Formula  Space group  Functional  Volume per atom [A^3/atom]  lab value
Sr<sub>2</sub>Sc<sub>2</sub>B<sub>4</sub>O<sub>11</sub>  No. 2  r2SCAN  11.6  volume 11.60 Å³/atom (diffraction)
MgZrF<sub>6</sub> (magnesium fluorozirconate)  No. 149  r²SCAN0  13.1  -
Ni<sub>3</sub>U<sub>2</sub>Si<sub>6</sub>  No. 65  r2SCAN  15.3  -
Co<sub>7</sub>Mg  No. 225  r2SCAN  11.4  -
Ho3RhAu2Cd3H3  P-62m  r2SCAN  16.9  -
Ga<sub>2</sub>Ba<sub>3</sub>O<sub>5</sub>Cl<sub>2</sub>  No. 139  r2SCAN  17.1  -
RbKGe2Cl6  P21  r²SCAN+rVV10  27.7  -
MnCsSb  No. 129  r2SCAN  34.4  -
La<sub>2</sub>Ca<sub>3</sub>N<sub>3</sub>  No. 139  r2SCAN  22.5  -
cubic gadolinium(III) oxide  -  HSE06  15.8  volume 15.80 Å³/atom (293 K, diffraction)
CuK<sub>3</sub>O<sub>2</sub>  No. 139  r2SCAN  21.1  -
AuLaTe  No. 62  PBE  29.4  -